Simulation summary

- Ta6O [C2/m, monoclinic], neutral nitrogen interstitial, 28-atom supercell: PBEsol largest shift of a host atom 0.241 Å
- Au2O3(010) slab [Fdd2, orthorhombic], thickness t = 9.6 Å: PBEsol electron affinity 6.34 eV
- Ga(010) slab [Cmce, orthorhombic], thickness t = 7.6 Å: r²SCAN+D3(BJ) (remark: doubtful: it includes the strain energy of another functional's geometry) surface energy 1.16 J/m² [experiment: Ga (Cmce): mean surface energy = 0.77 J/m² (293 K)]
- AuAg3, (0001)-oriented film, approximately 10 Å thick, with In on the outermost Ag sites: PBEsol density of states within about 0.2 eV of the Fermi level 0.311 states/eV per atom
- quartz (SiO2) [P3221, trigonal], (0001) slab, thickness t = 5.5 Å: PBE mean distance to the nearest neighbour 1.591 Å, distance between the film's outermost nuclei 4.706 Å, shortest distance between two atoms 1.533 Å
- ordered In0.5Ga0.5Se [P63mc, hexagonal]: PBE+D3(BJ) mean electron effective mass 0.08 electron masses
- Suzuki-type Na6MnCl8: LDA net magnetic moment 0.33 μB per atom
- ordered Al0.5In0.5N [P3m1, trigonal], substitutional carbon on the nitrogen site (site 2 of 6), 1 of 24 replaced: PBE+D3(BJ) lattice constant a 3.050 Å, lattice constant c 16.02 Å, mean distance from the doped site to its 6 nearest neighbours 2.222 Å, change in volume per atom 0.501 %
- ordered Ga0.4Al0.6As(11-20) slab [R3m, rhombohedral], thickness t = 6.1 Å: PBE surface energy 0.69 J/m²
- ordered MgSe0.25Te0.75 [P-4m2, tetragonal], substitutional phosphorus on the selenium site, 1 of 4 replaced: r²SCAN substitution energy 2.83 eV
- TiGeSi [Fdd2, orthorhombic], substitutional zinc on the silicon site, 1 of 12 replaced: PBEsol lattice constant a 4.880 Å, lattice constant b 8.649 Å, lattice constant c 8.365 Å, mean distance from the doped site to its 10 nearest neighbours 2.722 Å, change in volume per atom 0.592 %
- 3R-AgInO2(11-20) slab, thickness t = 9.9 Å: PBEsol calculated smallest direct gap 0.440 eV [experiment: bulk AgInO2 (3-layer polytype, R-3m): smallest direct gap = 3.0 eV (powder, diffuse reflectance)]
- ordered In0.5Ga0.5As(11-20) slab [P3m1, trigonal], thickness t = 8.3 Å: HSE06 electron affinity 3.61 eV
- AgTcO4(001) slab [I41/a, tetragonal], thickness t = 11.1 Å: WC (remark: doubtful: it includes the strain energy of another functional's geometry) surface energy 0.12 J/m²
- TiMoS4 [P-6m2, hexagonal]: rev-vdW-DF2 lattice constant a 3.239 Å, lattice constant c 12.12 Å
- TiIrSi2(010) slab [Pmc21, orthorhombic], thickness t = 13.9 Å: r²SCAN surface energy 1.63 J/m²
- ordered SnSe1.25S0.75 [Cm, monoclinic]: PBE transverse speed of sound in a polycrystal 2.052 km/s, elastic Debye temperature 226.4 K
- YScInN3(11-20) slab [P3m1, trigonal], thickness t = 10.1 Å: PBEsol (remark: doubtful: it includes the strain energy of another functional's geometry) surface energy 2.06 J/m²
- Ta2Se3S2 [C2/m]: SCAN (remark: doubtful: it includes the strain energy of another functional's geometry) formation energy -0.73 eV per atom
- tetragonal ZrO2(100) slab, thickness t = 9.1 Å: PW91 electron affinity 2.26 eV [experiment: ZrO2 (phase not stated): electron affinity = 2.4 eV]
- PbSnSe2(11-20) slab [R-3m, rhombohedral], thickness t = 8.5 Å: PBE ionization potential 4.50 eV
- ScGaGeSiO7 [P1]: PBEsol (remark: doubtful: the cell and its end members may not have kept one structure) energy of mixing from Sc2GeSiO7 and Ga2GeSiO7 in the Cm structure 1.385 meV/atom
- Pt3Au [Pm-3m, cubic]: r²SCAN (remark: doubtful: it includes the strain energy of another functional's geometry) energy of mixing from Pt and Au in the Fm-3m structure 59.51 meV/atom
- Ga2NP(11-20) slab [R3m, rhombohedral], thickness t = 5.3 Å: MS2 ionization potential 5.38 eV